Calculated properties

Formula & Symmetry & System & observed & Functional & Result \\
\hline
Cd5Se3Te2 & Imm2 & -1.6% biaxial strain in the (010) plane & CdSe0.6Te0.4 (hexagonal, P63mc): band gap 1.55 eV (film, optical absorption) & r2SCAN & calculated band gap 0.9 eV \\
In2Au2Ag & P-3m1 & - & - & PBEsol & DOS within ~0.2 eV of E$_{F}$ 0.262 states/eV per atom; direction-averaged Drude plasma frequency 6.237 eV; ab-plane unscreened plasma frequency 6.426 eV; c-axis Drude plasma frequency 5.843 eV; mean ρ$_{0}$ × λ over crystal directions 14.77 10⁻¹⁶ Ω m²; ρ$_{0λ}$ within the basal plane 13.93 10⁻¹⁶ Ω m² \\